First-principles data

Crystal & Space group & Case & Method & Remark & Calculated smallest direct gap [eV] & measured \\
\hline
Zn₃BeSSe₃ & P3m1 & - & HSE06 & - & 2.951 & - \\
HgCu₂GeS₂Te₂ & C2 & under biaxial strain of -1% in the (010) plane & r2SCAN & doubtful: the gap is so narrow that the bands may be crossed or inverted & 0.048 & - \\
chalcopyrite MgSiN₂ & - & - & GW (G₀W₀@HSE06) & - & 5.429 & MgSiN2 (Pna21): smallest direct gap 6.35 eV (film, optical transmittance) \\
SnTi₂ZrS₈ & P2/m & under biaxial strain of +1.5% in the (001) plane & HSE06+D3(BJ) & - & 1.195 & - \\
VLi₂RbO₄ & I4̄2m & fixed KLi₂VO₄ cell & HSE06 & - & 5.482 & - \\
Au₂ThRb₂Se₄ & C2/m & fixed Rb₂ThAu₂Te₄ cell & HSEsol & - & 1.772 & - \\
Cd₂MgO₃ & P3̄m1 & under biaxial strain of +0.75% in the (0001) plane & M08-HX & - & 5.317 & - \\
AlFe₄VGe₂ & R3̄m & - & PBEsol & doubtful: the gap is so narrow that the bands may be crossed or inverted & 0.075 & - \\